DFT results

With HSEsol, we obtain for 1T-tin(IV) selenide a calculated VBM–CBM gap of 0.89 eV. Experimentally, it has a band gap of 1.02 eV.
With AM05, we obtain for bismuth tantalate (BiTaO4) in Cmmm, #65 a volume per atom of 14.3 Å³/atom. Measurements on BiTaO4 (Pnna) find a volume of 13.72 Å³/atom (diffraction).